Computed values

According to r²SCAN, ZnTl2GeS4 (I-42m, #121) has an average volume per atom of 24.0 Å^3/atom.
In experiments on GeP (C2/m), the volume is 20.75 Å³/atom (90 K, diffraction). According to optB88-vdW, GeP (No. 160) has an average volume per atom of 22.7 Å^3/atom.
According to HSE06, ZrSbSe (No. 71) has an average volume per atom of 23.1 Å^3/atom.
At the HSE06 level, copper silicide (Cu$_{2}$Si) (No. 71) shows an average volume per atom of 12.3 Å^3/atom.